compound; space group; system; method; remark; conduction band minimum below the vacuum level [eV]; observed
Al2GaSe2S; -; two-dimensional structure; PBE0@PBE; -; 3.3; -
(11-20)-oriented trigonal SrMg2N2 surface; P-3m1; 3.6 Å slab; PBE0@PBE; -; 2.1; -
(10-10)-oriented NiAs-type MgTe surface; P63/mmc; 7.2 Å slab; LDA; -; 4.8; -
BiSbSe2Te; R3m; sheet, 2 layers; r2SCAN+D3(BJ); -; 4.7; -
KSbO3; R-3; (11-20) surface, 11.0 Å film; PBE; -; 4.0; -
WO2F2; -; sheet; PBEsol; -; 6.1; -
(11-20)-oriented wurtzite AgBr surface; P63mc; 8.7 Å slab; PBE; -; 4.3; AgBr (Fm-3m): electron affinity 3.5 eV (p-type)
(010)-oriented orthorhombic In2GaAs2Sb surface; Imm2; 19.6 Å slab; PBEsol; -; 4.4; -
(010)-oriented orthorhombic CdP2 surface; -; 5.5 Å slab; PBE+D3(BJ); -; 3.5; -
CrGaS2Br2; Pmm2; sheet, 1 layer; LDA; -; 5.6; -
alpha-GeS; -; two-dimensional structure, 3 monolayers; LDA; -; 3.8; GeS (Pnma): electron affinity 4.11 eV (photoemission ionisation energy minus band gap)
CrSiTe3; -; two-dimensional structure; revPBE; -; 4.3; -
(11-20)-oriented hexagonal Ca3SSe2 surface; P-6m2; 4.1 Å slab; PBE; -; 2.8; -
MgHgZnTe3; P3m1; (11-20) surface, 4.5 Å film; HSE06; -; 3.1; -
(110)-oriented zinc-blende SnC surface; -; slab thickness 8.9 Å, H-passivated; PBEsol; -; 2.8; -
(11-20)-oriented trigonal In2GaAlN4 surface; P3m1; 5.1 Å slab; r2SCAN+D3(BJ); -; 4.5; -
(010)-oriented monoclinic Li2Ga2Se3S surface; Cm; 3.9 Å slab; PBEsol; -; 3.6; -
(100)-oriented tetragonal BaLaGaO4 surface; I4mm; 6.0 Å slab; PBE; -; 2.7; -
Ta2O5; Pmmn; (010) surface, 13.1 Å film; revPBE; -; 4.3; Ta2O5 (phase not stated): electron affinity 3.3 eV
hexagonal BN; P-6m2; two-dimensional structure, 4 monolayers; LDA; doubtful; 2.0; BN (cubic, F-43m): electron affinity -0.3 eV
B4N3P; Cm; (010) surface, 5.5 Å film; r2SCAN; doubtful: the cells may differ in a second way, such as a distortion that only some of them made, so their differences needn't come from the stated change; 2.8; -
monoclinic Sn4S5Se3; Pm; two-dimensional structure, 2 monolayers; HSE06@PBE; doubtful; 4.9; -
(010)-oriented monoclinic Ge2STe surface; Cm; 6.0 Å slab; LDA; -; 4.3; -
GaAl2As2P; Cm; (010) surface, 4.0 Å film; MS2; -; 3.7; -
(110)-oriented tetragonal Li4BaN2 surface; I41/amd; 4.1 Å slab; PBE; -; 2.0; -
GeSiO4; P-421m; (100) surface, 8.6 Å film; HSE06@PBE; -; 4.9; -
(10-10)-oriented 2H-AlP surface; -; 10.1 Å slab; PBE0@PBE; -; 3.3; -
(001)-oriented monoclinic YNbO4 surface; P21; 15.8 Å slab; PBE; -; 0.9; -
(010)-oriented orthorhombic CdZnO2 surface; Pmc21; 6.1 Å slab; LDA; -; 5.3; -
2H-SiC; P63mc; (10-10) surface, 13.3 Å film, hydrogen-capped; PBEsol; -; 2.5; -
(010)-oriented monoclinic Zn4S3Se surface; Cm; 3.8 Å slab; PBEsol; -; 3.2; -
(10-10)-oriented hexagonal CdZnS2 surface; P63mc; 10.4 Å slab; PBE; -; 4.4; -